Q: What does PET-OMat-S (machine-learned potential) give for hafnium tungsten ruthenium silicide (Hf2WRu3Si3) (Amm2, orthorhombic) (remark: without LO-TO splitting)?
A: The highest-frequency Γ mode without LO–TO splitting is 415 cm-1.

Task: estimate the HISS result for neptunium ruthenium germanide (NpRu2Ge2) (I4/mmm, tetragonal).
Answer: D(E) averaged from about 0.2 eV below to about 0.2 eV above E_F 0.341 states/eV per atom, spin polarization ratio near the Fermi energy 11.33 % and maximum site-projected spin moment 3.834 μB

Task: estimate the EV93 result for Rb2NiF4 (I4/mmm) (spins up-up-down).
Answer: net magnetic moment μ 0.1 μ_B/atom

Task: estimate the r2SCAN result for the Ag-Al compound AgAl (Pm-3m, cubic) (in the unit cell of AgIn).
Answer: D(E) averaged from about 0.2 eV below to about 0.2 eV above E_F 0.422 states/eV per atom and average Fermi velocity 10.79 10⁵ m/s

Q: What does PET-OMat-S (machine-learned potential) give for TiSe (titanium(II) selenide) (P-6m2, hexagonal)?
A: The G_VRH is 78.62 GPa, the Young's modulus (Voigt–Reuss–Hill average) is 189.8 GPa, the stiffness matrix element C11 is 176.4 GPa, the stiffness matrix element C12 is 59.52 GPa, the stiffness matrix element C13 is 68.38 GPa and the stiffness matrix element C33 is 239.5 GPa.

Q: What does PBEsol give for vanadium platinum nickel silicide (VPt4Ni3Si4) (Pm, monoclinic)?
A: The D(E) averaged from about 0.4 eV below to about 0.4 eV above E_F is 0.595 states/eV per atom.

Task: estimate the rVV10 result for C18H12N2Se2 (P-1, triclinic).
Answer: min. optical phonon freq. at Γ (imag. as negative) 40.73 cm-1

Task: estimate the MACE-MPA-0 (machine-learned potential) result for Zr12Cu3Ni (I4/mmm).
Answer: volume per atom 20 Å³/atom

Task: estimate the PBEsol result for PbGe7SeTe7 (Cm) (-3% uniaxial strain along [100]).
Answer: volume per atom 27 Å³/atom

Q: What does PBEsol give for BaCaAsBr (R-3m, rhombohedral)?
A: The volume per atom is 34 Å³/atom.

Q: What does PBEsol give for Ti5Ir6Cu (Immm) (on the lattice of Ti5Co6Cu)?
A: The D(E) averaged from about 0.4 eV below to about 0.4 eV above E_F is 0.673 states/eV per atom.

Q: What does r2SCAN give for alpha-tellurium(IV) oxide?
A: The volume per atom is 15 Å³/atom.
Experiment gives it a volume of 14.70 Å³/atom (diffraction).

Q: What does HSE06+D3(BJ) give for AgP2VS6 (P2/c, monoclinic)?
A: The maximum site-projected spin moment is 1.883 μB.

Task: estimate the HSE06 result for Ga2O3 (gallium sesquioxide) (P6_3/mmc, hexagonal).
Answer: volume per atom 10 Å³/atom
In experiments on Ga2O3 (C2/m), the volume is 10.44 Å³/atom (273 K, diffraction).

Task: estimate the PET-OMAD-S (machine-learned potential) result for In4AlP2Sb3 (C2, monoclinic).
Answer: compression modulus 52 GPa

Task: estimate the HSE06 result for the Ti-Co-Cu compound Ti4CoCu3 (I4mm, tetragonal) (-1.6% biaxial strain parallel to (001)).
Answer: calculated energy gap 0.0 eV

Task: estimate the WC result for cesium rubidium sodium arsenide (CsRbNa4As2) (Pmm2, orthorhombic).
Answer: volume per atom 32 Å³/atom

Q: What does HSE06+D3 give for C6H8B2O4 (P-1, triclinic) (under biaxial strain of +2.4% in the (010) plane, other dimensions fixed)?
A: The calculated min. direct gap is 4.516 eV, the ΔE vs. the undeformed cell is 1.748 meV/atom and the mean in-plane stress σ_∥ (positive = tensile) is 1.661 GPa.

Q: What does PET-OMat-S (machine-learned potential) give for magnesium zinc telluride (MgZn3Te4) (P-43m, cubic)?
A: The polycrystalline longitudinal sound velocity is 3.616 km/s, the isotropic aggregate V_S is 1.919 km/s and the elastic-constant Debye temperature T_D is 203.6 K.

Task: estimate the rVV10 result for C38H40Cl6N6O2S2 (P-1, triclinic).
Answer: min. optical phonon freq. at Γ (imag. as negative) 33.93 cm-1

Q: What does HSE12s give for the Mn-Rh-Co-Al compound MnRhCoAl (F-43m, cubic) (remark: doubtful)?
A: The compression modulus is 127 GPa.

Task: estimate the N12 result for the Hf-Zr-Al compound Hf2Zr2Al3 (P6/mmm, hexagonal) (remark: without LO-TO splitting).
Answer: highest-frequency Γ mode without LO–TO splitting 394 cm-1

Q: What does PBEsol give for the Zr-Ni-Pt compound Zr2NiPt (Pmc2_1, orthorhombic)?
A: The D(E) averaged from about 0.2 eV below to about 0.2 eV above E_F is 0.805 states/eV per atom.

Q: What does r2SCAN give for Mg2HgZn2Te5 (R3m)?
A: The formation enthalpy is -0.7 eV atom⁻¹.

Task: estimate the vdW-DF result for CuMnS2 (P63/mmc).
Answer: D(E) averaged from about 0.2 eV below to about 0.2 eV above E_F 0.353 states/eV per atom, spin polarization ratio near the Fermi energy -61.60 % and maximum site-projected spin moment 1.936 μB

Q: What does PBEsol+DMFT give for CaLaFe4Ge4 (P4/mmm)?
A: The highest long-lived on-site d-electron moment in the paramagnetic (PM) phase is 1.642 μB, the highest instantaneous on-site magnetic moment of the d electrons is 2.271 μB and the m*/m_band is 3.474.

Q: What does AK13 give for AlS (aluminium monosulfide) (Cmcm, orthorhombic) (in the unit cell of GaS)?
A: The calculated min. direct gap is 3.466 eV.

Task: estimate the LDA result for the Cu-Ni-Sn compound Cu2NiSn (R3m, rhombohedral) (at 7.5 GPa).
Answer: D(E) averaged from about 0.2 eV below to about 0.2 eV above E_F 0.402 states/eV per atom

Q: What does PBEsol give for gallium aluminum indium nitride (Ga2Al3InN6) (P1, triclinic)?
A: The volume per atom is 12 Å³/atom.

Task: estimate the PET-OMAD-S (machine-learned potential) result for SnSi5N8 (F-43m, cubic).
Answer: formation enthalpy -0.9 eV atom⁻¹

Q: What does PBEsol give for TaNiGa (P-62m) (on the lattice of ZrNiGa)?
A: The D(E) averaged from about 0.2 eV below to about 0.2 eV above E_F is 0.931 states/eV per atom.

Q: What does r2SCAN give for the Ir-Sn-Pb compound Ir2SnPb7 (Cm, monoclinic)?
A: The calculated energy gap is 0.0 eV.